r²SCAN predicts that ordered Ba0.25Sr0.75TaIr [I4mm, no. 107] has a volume of 26.3 Å³ per atom.
r²SCAN predicts that V2SnO6 [P-31m, no. 162] has a volume of 10.4 Å³ per atom.
PET-OMAD-S (machine-learned potential) predicts that Ru3Pd3Al2Ga4 [C2/m, no. 12] has a volume of 13.7 Å³ per atom.
GGA-PBEsol predicts that PdIn3 [Cmcm, no. 63] has a volume of 21.0 Å³ per atom.
PET-OMAD-S (machine-learned potential) gives HgCd4S2Se3 [Cm] a volume of 26.9 Å³ per atom.
SevenNet-0 (machine-learned potential) gives Ba5SrSO5 [Cm, no. 8] a volume of 23.2 Å³ per atom.
rVV10 gives ordered TiS0.5Te1.5 [Pm, no. 6] a volume of 26.3 Å³ per atom.
MACE-MPA-0 (machine-learned potential) gives Mn2Pt2Ni7 [C2/m] a volume of 12.2 Å³ per atom.
MACE-MPA-0 (machine-learned potential) gives MgBi2 [C2/m, no. 12] (remark: doubtful: it relaxed to a cell whose proportions differ from the given one's by over 8%) a volume of 29.8 Å³ per atom.
GGA-PBEsol predicts that ordered Hg0.8Cd0.2Se0.8Te0.2 [Imm2, no. 44] has a volume of 30.0 Å³ per atom.
r2SCAN+D3(BJ) predicts that Cu8Sn [I4/mmm, no. 139] has a volume of 12.3 Å³ per atom.
HSE gives YGaSe2 [R-3m, no. 166] a volume of 26.6 Å³ per atom.
GGA-PBEsol gives Zr2Zn3 [Cmcm, no. 63] a volume of 17.3 Å³ per atom.
PET-OMAD-S (machine-learned potential) predicts that η-Ta2N3 [Pnma] has a volume of 9.8 Å³ per atom.
PET-OMAD-S+D3(BJ) (machine-learned potential) gives ordered In0.2Al0.8P0.8As0.2 [R3m, no. 160] a volume of 21.3 Å³ per atom.
r²SCAN gives SrAuP [I-4m2, no. 119] a volume of 23.3 Å³ per atom.
HSE predicts that NbMo5CN5 [Pm, no. 6] has a volume of 10.0 Å³ per atom.
HSE06+D3 predicts that TiP2O6F2 [P-3m1, no. 164] has a volume of 12.9 Å³ per atom.
HSE gives SrPbZr3O8 [Cm, no. 8] a volume of 15.6 Å³ per atom.
r²SCAN gives Sc2AuGa3 [P3m1, no. 156] a volume of 18.3 Å³ per atom.
PET-OMAD-S (machine-learned potential) gives HgSnS [P3m1, no. 156] a volume of 24.5 Å³ per atom.
r2SCAN+rVV10 gives W2VReTe8 [Imm2] a volume of 25.6 Å³ per atom.
r²SCAN predicts that L12 TiAl3 [Pm-3m, no. 221] has a volume of 15.5 Å³ per atom.
r²SCAN predicts that La3InGe [Fmmm, no. 69] has a volume of 30.0 Å³ per atom.
GGA-PBEsol predicts that Mg5Ag6Cd [C2/m] has a volume of 17.7 Å³ per atom.
r²SCAN predicts that RbNdS2 [R-3m, no. 166] has a volume of 29.3 Å³ per atom. In the lab, RbNdS2 (R-3m) shows a volume of 29.06 Å³/atom (293 K, diffraction).
HSE predicts that AgZnPSO3 [P1, no. 1] has a volume of 16.4 Å³ per atom.
PET-OMat-S (machine-learned potential) predicts that Ga3SiCP2N [Pm, no. 6] has a volume of 15.4 Å³ per atom.
GGA-PBEsol gives Y4AlZn5 [Amm2, no. 38] a volume of 20.8 Å³ per atom.
MACE-MPA-0 (machine-learned potential) predicts that PdCuAsO [P4/nmm, no. 129] has a volume of 17.1 Å³ per atom.
GGA-PBEsol gives Y4Ga2O [I4/mmm] a volume of 22.3 Å³ per atom.
r²SCAN gives MoPt2Si3 [Pmc21, no. 26] a volume of 14.7 Å³ per atom. When MoPt2Si3 (Pmc21) is measured, the volume is 14.57 Å³/atom (293 K, diffraction).